| Compound | Space group | Theory | Cell volume per atom [Å^3/atom] | experimental value |
|---|---|---|---|---|
| Ag2HgSiTe4 | I-42m | PET-MAD-S 1.6 (machine-learned potential) | 31.7 | - |
| Al3BN4 | Pm | PET-OMAD-S (machine-learned potential) | 9.3 | - |
| Ni4GeSi | Pmn21 | GGA-PBEsol | 11.0 | - |
| N2OSi2 | Imm2 | r²SCAN | 12.0 | N2OSi2 (Cmc21): volume = 11.76 Å³/atom (diffraction) |
| wurtzite InSb | - | GGA-PBE | 36.5 | InSb (F-43m): volume = 34.12 Å³/atom (diffraction) |
| cubic perovskite BaO3Ti | - | PW91 | 13.0 | volume = 13.14 Å³/atom (298 K, diffraction) |
| Ga5InN6 | P31m | GFN1-xTB (tight binding) | 13.6 | - |
| Au3W | Fm-3m | TPSS | 17.0 | - |
| CdClHO | P63mc | MACE-MPA-0 (machine-learned potential) | 16.1 | volume = 14.87 Å³/atom (diffraction) |
| ordered ZnSe0.5Te0.5 | Pmn21 | Stillinger-Weber (force field) | 25.6 | - |
| Hf2O8SiSn | Pmmm | r²SCAN | 11.3 | - |
| Al2AsIn2P2Sb | Pmm2 | GGA-PBEsol | 25.4 | - |
| AlMgO5P | P21/c | GGA-PBEsol | 12.5 | - |
| HfSnGe2O8 | P2/m | GGA-PBEsol | 10.9 | - |
| AlAs5Ga2In2 | Imm2 | GGA-PBEsol | 24.8 | - |
| LaNi2Si | R-3m | SevenNet-0 (machine-learned potential) | 17.5 | volume = 17.63 Å³/atom (293 K, diffraction) |